When SbGe2BiSe5 (P3m1) is calculated with DFT (PBE), the calculated band gap Eg is 0.00 eV.
When the indium gallium sulfide InGaS3 (R-3, no. 148) (-1.5% uniaxial strain along [0001]) is calculated with DFT (PBE), the average strain perpendicular to the loading direction is 0.364 %.
When CsCl-type YRh (at 8 GPa) is calculated with DFT (PBE), the volume is 19.0 Å³ per atom. Measurements on YRh (Pm-3m) at ambient pressure find a volume of 19.77 Å³/atom (diffraction).
When Hg1 Na2 O4 Si1 (C222_1, no. 20) is calculated with DFT (PBEsol), the enthalpy of formation is -1.86 eV/atom.
We ran PET-OMat-S (machine-learned potential) on the gallium indium aluminum phosphide Ga2InAlP4 (P3m1, no. 156) (P3m1 order with 20% unlike pairs) and found that its volume is 22.2 Å³ per atom.
We ran DFT (PBEsol) on the lead hafnium zirconium oxide Pb2HfZrO6 (P4/mmm, no. 123) (remark: doubtful) and found that its harmonic mean of the directional hole effective masses is 0.469 m₀.
When cubic perovskite lead(II) zirconate (started as Pmmm) is calculated with DFT (PBEsol), the total-energy difference E − E_Pm-3m is 0.00 meV/atom.
We ran Buckingham (force field) on rutile titanium(IV) oxide (-1.5% biaxial strain in the (001) plane) and found that its wavenumber of the lowest-lying optical phonon at the Brillouin zone centre (negative if imaginary) is 115.3 cm-1.
We ran PBE+D3(BJ) on Hf1 S1 Se1 (P3m1, no. 156) (+2% biaxial strain in the (0001) plane) and found that its cell parameter a is 3.729 Å, its unit cell dimension c is 5.875 Å, its density ρ is 6.795 g/cm³, its average distance from each atom to its closest neighbor is 2.594 Å, its shortest Hf–neighbor distance in the first coordination shell is 2.549 Å and its maximum first-shell bond length around hafnium is 2.684 Å.
When the cesium rubidium scandium selenide CsRbSc2Se4 (C2/m, no. 12) (-1% uniaxial strain along [001]) is calculated with DFT-LDA, the calculated band gap Eg is 1.25 eV.
When TaMoCo6 (P4/mmm) is calculated with DFT (PBE), the N(E) within ~0.2 eV of EF is 0.919 states/eV per atom.
When the strontium zirconium tin sulfide Sr2ZrSnS6 (P-3m1, no. 164) (at 4.5 GPa) is calculated with DFT (PBE), the calculated band gap Eg is 0.21 eV.
We ran DFT (PBE) on the lutetium bismuth aluminum oxide LuBiAl2O6 (R3, no. 146) (+2.4% biaxial strain in the (0001) plane) and found that its volume is 11.3 Å³ per atom.
When the indium gallium aluminum phosphide InGaAl2P4 (P3m1, no. 156) is calculated with SevenNet-l3i5 (machine-learned potential), the shear modulus (VRH average) is 36.54 GPa, the VRH-averaged elastic modulus E is 93.31 GPa, the c11 is 120.9 GPa, the c12 is 45.47 GPa, the c13 is 36.97 GPa and the c33 is 148.3 GPa.
We ran DFT (PBEsol) on the cesium sodium aluminum chloride Cs2NaAlCl6 (Fm-3m, no. 225) and found that its cell parameter a is 10.21 Å, its density ρ is 3.300 g/cm³, its average distance from each atom to its closest neighbor is 2.634 Å, its shortest Cl–neighbor distance in the first coordination shell is 2.335 Å and its maximum first-shell bond length around chlorine is 2.335 Å.
We ran DFT (PBE) on the calcium scandium tantalum oxide Ca2ScTaO6 (I4/m, no. 87) and found that its density ρ is 5.268 g/cm³, its average distance from each atom to its closest neighbor is 2.098 Å, its cell parameter a is 5.593 Å, its unit cell dimension c is 8.102 Å and its mean distance between the scandium site and the 6 closest atoms is 2.093 Å.
We ran WC on cubic perovskite calcium hafnium oxide and found that its calculated lowest direct band-gap energy E_dir is 3.918 eV.
We ran rVV10 on BN (P-6m2) and found that its c33 is 36.76 GPa, its c44 is 5.00 GPa and its νH is 0.222. Experimentally, BN (cubic, F-43m) has a Poisson's ratio of 0.12.
We ran r2SCAN+rVV10 on seifertite (silicon(IV) oxide) (Pbcn, no. 60) and found that its calculated lowest direct band-gap energy E_dir is 6.704 eV. As measured, SiO2 (P42/mnm) has an optical gap of 8.75 eV (single crystal, 290 K, optical absorption threshold).
We ran PBE+D3(BJ) on ordered InSe0.5S0.5 (P-6m2, no. 187) and found that its volume is 27.7 Å³ per atom.
We ran DFT (PBE) on germanium carbide (GeC) (Pm, no. 6) and found that its N(E) within ~0.2 eV of EF is 0.230 states/eV per atom.
When the yttrium scandium aluminum nitride YSc2AlN4 (R3m, no. 160) is calculated with SevenNet-l3i5 (machine-learned potential), the enthalpy of formation is -1.60 eV/atom.
We ran SevenNet-l3i5 (machine-learned potential) on intermetallic CdAl4 (R-3m, no. 166) (-1% uniaxial strain along [11-20]) and found that its energy difference ΔE with respect to the unstrained lattice is 0.274 meV/atom and its uniaxial stress (+ tensile, − compressive) is -0.487 GPa.
When intermetallic Ni2CuSn (Fm-3m, no. 225) is calculated with optB88-vdW, the enthalpy of formation is -0.06 eV/atom.
We ran HSEsol on ordered Cd0.5Zn0.5O (Pmc2_1, no. 26) and found that its calculated lowest direct band-gap energy E_dir is 1.461 eV.
When the zirconium molybdenum iridium silicide ZrMoIr2Si2 (Pmc2_1, no. 26) is calculated with r2SCAN meta-GGA, the N(E) within ~0.4 eV of EF is 0.432 states/eV per atom.
When zinc blende mercury(II) selenide (+3% biaxial strain in the (001) plane) is calculated with DFT (PBE), the wavenumber of the lowest-lying optical phonon at the Brillouin zone centre (negative if imaginary) is 104.5 cm-1.
When SiGe (P63mc) is calculated with GFN1-xTB (tight binding), the volume is 23.1 Å³ per atom.
When delta-tantalum(III) nitride is calculated with r2SCAN+SOC (remark: doubtful), the N(E) within ~0.2 eV of EF is 0.367 states/eV per atom.
We ran DFT (PBE) on Sn4S7Se (R3m) and found that its enthalpy of formation is -0.37 eV/atom.
We ran PET-OMat-S (machine-learned potential) on ordered Ga0.5Al0.5N (P3m1, no. 156) (+1.5% biaxial strain in the (0001) plane) and found that its volume is 11.4 Å³ per atom.
We ran r2SCAN meta-GGA on cubic silver tantalate and found that its harmonic mean of the directional hole effective masses is 1.614 m₀.